First-principles data

DFT (PBEsol) predicts that Ir1 Mn1 Ru1 Ti1 (space group P4₂/mmc) has an electronic DOS in a window of about ±0.2 eV centered on the Fermi energy of 0.499 states/eV per atom, a spin polarization near E_F of 46.26 %, a polycrystalline shear modulus in the Voigt-Reuss-Hill approximation of 113.2 GPa, an isotropic Young's modulus in the Voigt–Reuss–Hill (VRH) scheme of 293.6 GPa, an elastic modulus C11 of 395.4 GPa and an elastic modulus C12 of 119.7 GPa. PET-OMAD-S (machine-learned potential) gives ordered In₀.₅Al₃.₅NAs₃ (space group Pmm2) a polycrystalline shear modulus in the Voigt-Reuss-Hill approximation of 33.54 GPa, an isotropic Young's modulus in the Voigt–Reuss–Hill (VRH) scheme of 87.71 GPa, a polycrystalline Poisson's ratio ν (Hill average) of 0.307, a Vickers hardness predicted by an empirical model of 5.065 GPa, an aggregate compressional wave velocity V_P of 5.409 km/s and a v_t (polycrystal) of 2.853 km/s. r2SCAN+rVV10 predicts that Sn1 Te4 Ti1 (space group P2/m) has a calculated density of 6.137 g/cm^3, a mean nearest-neighbour distance of 2.810 Å, an a-axis lattice constant of 6.513 Å, a lattice constant b of 3.898 Å, a lattice constant c of 7.218 Å and a conventional unit-cell parameter β of 91.27 deg. hybrid DFT (HSE06) predicts that In1 O4 W1 (space group P-3m1) (-3% biaxial strain in the (10-10) plane) has a cell volume per atom of 18.2 Å^3/atom. DFT (PBEsol) gives Pt5 Ta3 (space group Cmmm) a R at 589 nm of 58.83 %. DFT (r2SCAN) gives Mg1 Pb2 S5 Sn2 (space group R3m) (at 6 GPa) an electronic DOS in a window of about ±0.2 eV centered on the Fermi energy of 0.029 states/eV per atom. MACE-MPA-0+D3(BJ) (machine-learned potential) predicts that ordered SbInSe₁.₅Te₁.₅ (space group R3m) has an incompressibility of 31 GPa. DFT (r2SCAN) gives Mn4 N1 (space group Pm-3m) a theoretical energy band gap of 0.00 eV. DFT (PBEsol) predicts that Ge1 O2 (space group Ama2) has a hole effective mass (harmonic mean over directions) of 4.439 m₀ and a median of the optical transition energies of 9.831 eV. PET-OMat-S (machine-learned potential) gives Fe1 Li2 O4 (space group Cmcm) (remark: not the ground state; without LO-TO splitting) a highest phonon wavenumber at q = 0 (without LO–TO splitting) of 845 cm⁻¹. v2-sregTM gives WCo7 (space group I4/mmm) an electronic DOS in a window of about ±0.2 eV centered on the Fermi energy of 0.976 states/eV per atom, a spin polarization near E_F of -50.50 % and a maximum spin magnetic moment on a single atom of 1.773 Bohr magnetons. r2SCAN50 predicts that Pb2SeTe (space group P-3m1) has a theoretical direct gap E_g,dir of 3.192 eV. In the lab, PbSe0.5Te0.5 (alloy, Fm-3m) shows a band gap of 0.3 eV (300 K, optical gap). GAM predicts that Be1 Te1 (space group F-43m) (+2.4% uniaxial strain along [110], other dimensions held) has a hole effective mass (harmonic mean over directions) of 0.291 m₀, a strain energy of 4.075 meV/atom and a uniaxial stress (tension positive) of 2.338 GPa. hybrid DFT (HSE06) gives La4CoBi2 (space group Cmmm) a cell volume per atom of 30.8 Å^3/atom. DFT (PBEsol) predicts that ordered In₀.₂₅Ga₀.₇₅P₀.₇₅Sb₀.₂₅ (space group P3m1) has an a-axis lattice constant of 4.032 Å, a lattice constant c of 13.32 Å, a calculated density of 4.769 g/cm^3 and a mean nearest-neighbour distance of 2.421 Å. r2SCAN+D3(BJ) gives C₁₂H₁₀Cl₂CdN₂O₄ (space group P-1) a calculated density of 2.115 g/cm^3, a mean nearest-neighbour distance of 1.269 Å, an a-axis lattice constant of 3.705 Å, a lattice constant b of 6.529 Å, a lattice constant c of 14.23 Å and an average Cd-site bond length (6 nearest neighbors) of 2.539 Å.